First-principles data

Formula & Symmetry & Case & Functional & Result & observed \\
\hline
tetragonal Ag2 Mg1 Sn1 Te4 & No. 82 & Ga incorporated on the Sn sublattice, on 1 of 5 sublattice sites & DFT (r2SCAN) & lattice constant a 6.462 Å; lattice constant c 12.72 Å; mean distance from the doped site to its 4 nearest neighbours 2.640 Å; change in volume per atom -1.324 % & - \\
tetragonal Bi1 Pd9 Sn2 & No. 123 & Al incorporated on the Sn sublattice, on 1 of 4 sublattice sites & DFT (r2SCAN) & lattice constant a 4.018 Å; lattice constant c 12.01 Å; mean distance from the doped site to its 12 nearest neighbours 2.781 Å; change in volume per atom -1.573 % & - \\
tetragonal Ga2 In4 La1 Pd1 & No. 123 & Mg incorporated on the In sublattice, on 1 of 16 sublattice sites & DFT (r2SCAN) & lattice constant a 4.569 Å; lattice constant c 8.674 Å; mean distance from the doped site to its 9 nearest neighbours 2.964 Å; change in volume per atom -0.560 % & - \\
monoclinic As1 In3 P2 & No. 9 & - & DFT (r2SCAN) & lattice constant a 7.313 Å; lattice constant b 12.67 Å; lattice constant c 7.311 Å; density 5.006 g/cm³; mean distance to the nearest neighbour 2.570 Å; β of the conventional cell 109.4 ° & - \\
tetragonal Co1 Ni2 Pt1 & No. 123 & - & DFT (PBEsol) & lattice constant a 3.602 Å; lattice constant c 3.610 Å & - \\
F8 Hf1 Sn2 & - & Pb incorporated on the Sn sublattice in a sheet, on 1 of 8 sublattice sites & hybrid DFT (HSE06) & lattice constant a 7.544 Å; lattice constant b 9.867 Å; height between the outermost atoms 3.071 Å; mean distance from the doped site to its 5 nearest neighbours 2.371 Å; change in area per atom 1.135 % & - \\
InSb3S6 & Cmc21 & - & HSE06+D3 & lattice constant a 11.19 Å; lattice constant b 14.10 Å; lattice constant c 6.720 Å; density 4.211 g/cm³; mean distance to the nearest neighbour 2.455 Å; mean spacing of the layers 7.051 Å & - \\
CuO & P42/mmc & Mn substituting for Cu, 1 in 16 & DFT (r2SCAN) & lattice constant a 2.884 Å; lattice constant c 5.184 Å; mean distance from the doped site to its 4 nearest neighbours 1.888 Å; change in volume per atom 0.452 % & - \\
orthorhombic Bi1 In1 Te1 & No. 62 & Br incorporated on the Te sublattice, on 1 of 8 sublattice sites & DFT (r2SCAN) & lattice constant a 18.09 Å; lattice constant b 4.440 Å; lattice constant c 5.221 Å; mean distance from the doped site to its 3 nearest neighbours 2.977 Å; change in volume per atom -3.756 % & - \\
Cd4Se3Te & Pc & S substituting for Se (site 1 of 3), 1 in 12 & DFT (r2SCAN) & lattice constant a 8.427 Å; lattice constant b 7.623 Å; lattice constant c 8.422 Å; mean distance from the doped site to its 4 nearest neighbours 2.576 Å; change in volume per atom -0.783 % & - \\
rhombohedral Ca3 Cu4 & No. 148 & Fe incorporated on the Cu sublattice (site 1 of 3), on 1 of 16 sublattice sites & DFT (PBEsol) & lattice constant a 13.46 Å; lattice constant c 5.368 Å; mean distance from the doped site to its 8 nearest neighbours 2.778 Å; change in volume per atom -0.602 % & - \\
BeHg3Zn2Te6 & Cm & Cl substituting for Te (next to 1 Hg and 3 Zn), 1 in 18 & DFT (r2SCAN) & lattice constant a 16.33 Å; lattice constant b 4.405 Å; lattice constant c 10.67 Å; mean distance from the doped site to its 4 nearest neighbours 2.840 Å; change in volume per atom 0.427 % & - \\
monoclinic Cu2 Ga7 Y3 & No. 12 & Al incorporated on the Ga sublattice (7-fold site), on 1 of 21 sublattice sites & DFT (r2SCAN) & lattice constant a 9.393 Å; lattice constant b 5.412 Å; lattice constant c 8.937 Å; mean distance from the doped site to its 7 nearest neighbours 2.641 Å; change in volume per atom 0.091 % & - \\
tetragonal WO3 & P4/ncc & - & DFT (r2SCAN) & lattice constant a 5.221 Å; lattice constant c 7.947 Å & a = 5.288, c = 7.863 Å (diffraction) \\
wurtzite-stannite Cu$_2$ZnSiSe$_4$ & - & Sb incorporated on the Cu sublattice, on 1 of 8 sublattice sites & DFT (r2SCAN) & lattice constant a 7.749 Å; lattice constant b 6.934 Å; lattice constant c 6.556 Å; change in volume per atom 4.201 % & - \\
tetragonal Si1 Zr2 & No. 140 & In incorporated on the Zr sublattice, on 1 of 16 sublattice sites & DFT (r2SCAN) & lattice constant a 6.638 Å; lattice constant c 5.290 Å; mean distance from the doped site to its 15 nearest neighbours 3.247 Å; change in volume per atom 0.134 % & - \\
NaTl3Br4 & Cmmm & Te substituting for Br (next to 2 Na and 4 Tl), 12.5% Te & DFT (r2SCAN) & lattice constant a 9.418 Å; lattice constant b 12.73 Å; lattice constant c 4.577 Å; mean distance from the doped site to its 6 nearest neighbours 3.250 Å; change in volume per atom -1.424 % & - \\
Y3InO & Pm-3m & Cd substituting for In, 1 in 8 & DFT (r2SCAN) & lattice constant a 4.771 Å; mean distance from the doped site to its 12 nearest neighbours 3.375 Å; change in volume per atom -0.009 % & - \\
orthorhombic C4 Ge2 Si5 Sn1 & No. 25 & As incorporated on the C sublattice (site 1 of 4), on 1 of 16 sublattice sites & DFT (r2SCAN) & lattice constant a 3.461 Å; lattice constant b 3.455 Å; lattice constant c 14.78 Å; mean distance from the doped site to its 4 nearest neighbours 2.344 Å; change in volume per atom 3.025 % & - \\
CrIr3 & Pm-3m & Al substituting for Cr, 1 in 8 & DFT (PBEsol) & lattice constant a 3.780 Å; mean distance from the doped site to its 12 nearest neighbours 2.707 Å; change in volume per atom 0.259 % & - \\
CuAlTe2 & I-42d & Na substituting for Al, 1 in 8 & DFT (r2SCAN) & lattice constant a 6.034 Å; lattice constant c 12.24 Å; mean distance from the doped site to its 4 nearest neighbours 2.897 Å; change in volume per atom 1.664 % & - \\
1T-HfS2 & P-3m1 & Ga substituting for Hf, 1 in 9 & r²SCAN+D3(BJ) & lattice constant a 3.625 Å; lattice constant c 5.754 Å; mean distance from the doped site to its 6 nearest neighbours 2.487 Å; change in volume per atom -2.373 % & - \\
tetragonal Ge1 P1 Ru2 Sr1 & No. 107 & - & DFT (r2SCAN) & lattice constant a 4.168 Å; lattice constant c 10.63 Å & - \\
gamma-CuTi-type TiAg & - & Ni incorporated on the Ag sublattice, 12.5% Ni substitution & DFT (r2SCAN) & lattice constant a 2.882 Å; lattice constant c 8.083 Å; mean distance from the doped site to its 12 nearest neighbours 2.881 Å; change in volume per atom -2.021 % & - \\
monoclinic Mg2 O7 Sr1 Ti2 & No. 8 & - & hybrid DFT (HSE06) & lattice constant a 5.782 Å; lattice constant b 16.22 Å; lattice constant c 5.782 Å; density 4.214 g/cm³; mean distance to the nearest neighbour 1.952 Å; β of the conventional cell 90.32 ° & - \\
monoclinic O8 Ta2 Zn3 & No. 15 & Lu incorporated on the Ta sublattice, on 1 of 4 sublattice sites & DFT (PBEsol) & lattice constant a 8.927 Å; lattice constant b 8.454 Å; lattice constant c 9.660 Å; mean distance from the doped site to its 6 nearest neighbours 2.169 Å; change in volume per atom 2.163 % & - \\
wolframite-type ScNbO$_4$ & - & Zn incorporated on the Sc sublattice, on 1 of 8 sublattice sites & DFT (r2SCAN) & lattice constant a 4.817 Å; lattice constant b 5.690 Å; lattice constant c 5.081 Å; mean distance from the doped site to its 6 nearest neighbours 2.106 Å; change in volume per atom -0.271 % & - \\
hexagonal Al1 In1 Mg4 Pt2 & No. 187 & - & DFT (r2SCAN) & lattice constant a 4.507 Å; lattice constant c 8.509 Å & - \\
tetragonal Ag2 V3 & No. 139 & - & DFT (r2SCAN) & lattice constant a 3.022 Å; lattice constant c 16.31 Å & - \\
Sr2AuGe3 & Fmmm & Zn substituting for Au, 1 in 4 & DFT (r2SCAN) & lattice constant a 8.659 Å; lattice constant b 9.316 Å; lattice constant c 14.87 Å; mean distance from the doped site to its 3 nearest neighbours 2.450 Å; change in volume per atom -0.220 % & - \\
BaSc2Se4O12 & P-1 & - & hybrid DFT (HSE06) & lattice constant a 5.359 Å; lattice constant b 7.238 Å; lattice constant c 7.971 Å & - \\
tetragonal Ga1 La2 Rh4 Sn3 & No. 115 & - & DFT (r2SCAN) & lattice constant a 4.451 Å; lattice constant c 10.68 Å & - \\